DFT results

| Crystal | Space group | Case | experiment | Method | Remark | Result |
|---|---|---|---|---|---|---|
| Pb2Fe2OS2F2 | I4/mmm | -3% biaxial strain in the (001) plane, other dimensions held | - | r2SCAN+rVV10 | doubtful: the run may have ended in a false, metastable or unconverged electronic or spin state | electronic density of states near the Fermi level (within about 0.2 eV) 0.224 states/eV per atom; degree of spin polarisation around E_F -91.78 % |
| LaGaAl | P-6m2 | - | - | HSE06 | - | E_f -0.71 eV/atom |
| ilmenite-type TiNiO3 | - | - | volume = 10.08 Å³/atom (diffraction) | r2SCAN+rVV10 | not the ground state | atomic volume 9.9 Å³/atom |
| Mg2Si | Fm-3m | +3% biaxial strain in the (110) plane | - | PBEsol+D3(BJ) | - | lowest optical phonon frequency at Γ (imaginary shown as negative) 242.1 cm-1 |
| SbTeS | C2/m | - | - | PET-OMAD-S (machine-learned potential) | doubtful: it relaxed to a cell whose proportions differ from the given one's by over 8%; without LO-TO splitting | highest optical phonon frequency at Γ 296 cm-1 |
| Hf2S3Te | P3m1 | - | - | HSE06+D3(BJ) | - | atomic volume 22.9 Å³/atom |
| ZrPt2S5Se | P3m1 | - | - | TM | - | effective mass of electrons 0.50 m_0 |
| HfRe | Pm-3m | - | - | HSE06 | - | computed band gap 0.00 eV |
| ZrRhPdAu | Pmmm | - | - | LDA | - | electronic density of states near the Fermi level (within about 0.2 eV) 0.200 states/eV per atom; mean Fermi velocity ⟨v_F⟩ 3.562 10⁵ m/s |
| Ni3Pd3In2Sn4 | Imm2 | - | - | PBEsol | - | longitudinal wave velocity of the polycrystalline aggregate 4.525 km/s; v_t (polycrystal) 2.266 km/s; θ_D^el 286.1 K |
| MgNbNi2 | P4/mmm | - | - | PET-OMat-S (machine-learned potential) | - | E_f -0.15 eV/atom |
| Rb4HI2Cl | Cmmm | - | - | PBEsol | - | modulus of rigidity (Hill average) 4.90 GPa; Young's modulus E in the Hill approximation 12.75 GPa; max. Γ phonon freq. (computed cell) 597.8 cm-1; Poisson's ratio from the Hill-averaged bulk and shear moduli 0.300; longitudinal wave velocity of the polycrystalline aggregate 2.363 km/s; v_t (polycrystal) 1.262 km/s |
| BaSrCaMoO6 | F-43m | - | - | HSE06 | - | computed band gap 3.52 eV |
| FrSr2F5 | I4/mmm | - | - | r2SCAN | - | E_f -3.72 eV/atom |
| InGa2AlN2As2 | Pm | on the lattice of InGa2AlN2P2 | - | PBEsol | - | electronic density of states near the Fermi level (within about 0.2 eV) 0.135 states/eV per atom |
| Ge2LaNbO6 | R3 | - | - | DD-RSH-CAM | - | computed band gap 4.02 eV |